NaBaNb2O6 in Cmmm by PBEsol+DMFT => largest persistent d-electron local moment in the paramagnet 0.102 Bohr magnetons, largest unscreened (instantaneous) d-shell local moment 1.423 Bohr magnetons
Ir2Pt2Ni3 in C2/m by PBEsol => atomic volume 12.9 Å3/atom
Ca2AlO4 in I4/mmm, Cd replacing Al, 1-in-5 replacement by GAM => D(E) averaged from about 0.4 eV below to about 0.4 eV above EF 0.593 states/eV per atom
Si7C in Pm, P replacing Si (site 5 of 7), 1.79% P substitution by GFN1-xTB (tight binding) => D(E) averaged from about 0.4 eV below to about 0.4 eV above EF 0.190 states/eV per atom
Hf3Zr2C2N3 in Cm, neutral Zr vacancy defect (next to 6 N), pure-element reservoirs, 30-atom supercell by PET-OMAD-S (machine-learned potential) => energy of formation 4.09 eV
AlN in P42/mnm by r²SCAN => atomic volume 10.8 Å3/atom [experiment: AlN (P63mc): volume 10.43 Å³/atom (diffraction)]
MgZn7O8 in C2, neutral Zn vacancy defect (site 4 of 4), cell size N_atoms = 32 by HSE06 => calculated width of the largest electronic gap close to EF 2.044 eV, calculated energy gap between occupied and unoccupied states 0.150 eV, total magnetization of the cell 2 Bohr magnetons, maximum local spin moment 0.474 Bohr magnetons
Y2Co4GaGe3 in C222, Sn replacing Ge (4-fold site), 1-in-9 replacement by PET-OMAD-S (machine-learned potential) => substitution energy 0.65 eV
ScCr2Te4(0 0 1) surface in C2/m, 12.2-Å-thick slab by PBEsol => magnetic moment per atom 0.97 μB per atom
PtCoGe in P3m1 by HSE12s => magnetic moment per atom 0.59 μB per atom
Y2Ir3Ga in R-3m by vdW-DF-cx => D(E) averaged from about 0.4 eV below to about 0.4 eV above EF 0.641 states/eV per atom
CaPd4Bi2(1 0 0) surface in P42/mnm, 8.0-Å-thick slab by PBEsol => surface formation energy 0.85 J/m^2
SrAuSbSe3(0 1 0) surface in P21/m, 6.0-Å-thick slab by PBEsol => mean nearest-neighbor separation 2.626 Å, slab thickness between the outermost nuclei 4.859 Å, shortest interatomic distance 2.453 Å
BaYNO in Pca21, (100) surface, 3.6 Å film by PBEsol => electron affinity χ 1.55 eV
InGa5P3Sb3 in P1, neutral In-on-Sb antisite defect (site 3 of 3), pure-element reservoirs, 24-atom supercell by HSE06 (remark: doubtful: it includes the strain energy of another functional's geometry) => energy of formation 1.46 eV
CaScSe2 in P4/nmm, (100) surface, 9.9 Å film by vdW-DF3-opt2 => electron work function 3.16 eV
Ba6Zn6Ge3SnSi2 in P-62m by PBEsol => formation energy per atom -0.46 eV atom⁻¹
Pb2SnSTe2 in P-3m1, Se replacing S, 1-in-4 replacement by r²SCAN => substitution energy -0.03 eV
Ba3ScBi2O9 in P-3m1, Ge substituting for Bi, 1 in 4 by HSE06 => D(E) averaged from about 0.4 eV below to about 0.4 eV above EF 0.056 states/eV per atom
AuTlS2 in P4/mbm by vdW-DF-cx (remark: doubtful: the gap is so narrow that the bands may be crossed or inverted) => calculated minimum direct energy gap 0.709 eV
Nb2Co3Sn(10-10) surface in P63/mmc, 8.6-Å-thick slab by PBEsol => surface formation energy 2.77 J/m^2
Ca4InSb in P4/mmm, neutral In vacancy, 24-atom cell by HSE06 => D(E) averaged from about 0.4 eV below to about 0.4 eV above EF 0.395 states/eV per atom
Ba3MgTaNbO9 in P3m1, neutral O vacancy defect (next to 1 Mg and 1 Ta), pure-element reservoirs, 30-atom supercell by PBEsol => energy of formation 6.39 eV
In8P4As3Sb in P3m1, neutral P vacancy (site 3 of 4), 48-atom cell by r²SCAN => mean outward relaxation of the nearest neighbours around the defect -0.317 Å, largest host-atom relaxation distance 0.618 Å